We ran MS-PBEl on zinc-blende ZnS (space group F-43m) (-0.5% biaxial strain in the (111) plane) and found that its cell volume per atom is 20.0 Å3/atom. Experiment gives unstrained ZnS (F-43m) a volume of 19.78 Å³/atom (diffraction).

We ran DFT (r2SCAN) on LaInF6 (space group Fm-3m) and found that its cell volume per atom is 21.4 Å3/atom.

We ran PET-OMat-S (machine-learned potential) on alpha-wolfram and found that its cell volume per atom is 16.2 Å3/atom. Experiment gives it a volume of 15.85 Å³/atom (298 K, diffraction).

When zirconium(IV) selenide (space group P21/m, monoclinic) is calculated with DFT (PBEsol), the cell volume per atom is 22.5 Å3/atom.

We ran AM05 on HgCd4Se5 (space group R3m, rhombohedral) and found that its cell volume per atom is 29.3 Å3/atom.

We ran DFT (PBEsol) on Cs2MgSnCl6 (space group Fm-3m, cubic) and found that its cell volume per atom is 29.2 Å3/atom.

When Ga2TeSe (space group P-6m2, hexagonal) (-2.4% uniaxial strain along [11-20]) is calculated with vdW-DF2, the cell volume per atom is 31.0 Å3/atom.

We ran hybrid DFT (HSE06) on SrRhGa (space group P4/nmm, tetragonal) and found that its cell volume per atom is 24.3 Å3/atom.

When Mg2CuAlSe4 (space group I-42m, tetragonal) is calculated with r²SCAN+D4+SOC, the cell volume per atom is 23.6 Å3/atom.

When Al3B2As5 (space group Imm2, orthorhombic) is calculated with hybrid DFT (HSE06), the cell volume per atom is 18.9 Å3/atom.

When Cs2ZnF5 (space group P4/mmm, tetragonal) (-2% biaxial strain in the (001) plane) is calculated with MS-PBEl, the cell volume per atom is 22.5 Å3/atom.

We ran optB88-vdW on KAuC2 (space group P42/mmc) and found that its cell volume per atom is 24.7 Å3/atom.